As measured, unstrained Cu2ZnSnS4 (I-4) has a volume of 20.02 Å³/atom (293 K, diffraction). DFT (PBEsol) predicts that Cu2ZnSnS4 in I-4 (-1.2% uniaxial strain along [110]) has a V/N of 19.4 Å³/atom.
DFT-LDA gives MgB₂S₄ in I4/m, #87 a V/N of 16.2 Å³/atom.